NdNiPdAl3 (space group P6_3/mmc, No. 194), -0.5% biaxial strain in the (0001) plane by DFT (PBEsol) -> lattice constant a 5.330 Å, lattice constant c 8.180 Å, density 6.441 g/cm³, mean distance to the nearest neighbour 2.645 Å, shortest distance from Ni to its first shell of neighbours 2.559 Å, longest distance from Ni to its first shell of neighbours 2.559 Å
ordered Ge0.875Si0.125 (space group P3m1, No. 156) by MACE-MPA-0 (machine-learned potential) -> volume 23.0 Å³/atom
MnFePtNi (space group P4mm, No. 99) by MACE-MPA-0 (machine-learned potential) (remark: not the ground state; without LO-TO splitting) -> highest zone-center phonon 243 cm-1
TaHf2C3 (space group Immm, No. 71) by PET-OMat-S (machine-learned potential) (remark: without LO-TO splitting) -> highest zone-center phonon 643 cm-1
YInAl2N4 (space group Cm) by DFT (PBE) -> volume 11.5 Å³/atom
fluorite-type lutetium dihydride by PW91 -> theoretical band gap 0.00 eV [expt.: band gap = 0 eV (a metal, no gap)]
cobalt monosilicide (space group P6_3/mmc, No. 194), started as wurtzite by SevenNet-l3i5 (machine-learned potential) -> volume 15.2 Å³/atom
NbRu3O8 (space group Cmmm, No. 65) by DFT (PBE) -> lattice constant a 6.683 Å, lattice constant b 6.783 Å, lattice constant c 5.811 Å, density 6.607 g/cm³, mean distance to the nearest neighbour 1.968 Å, shortest distance from Ru to its first shell of neighbours 1.892 Å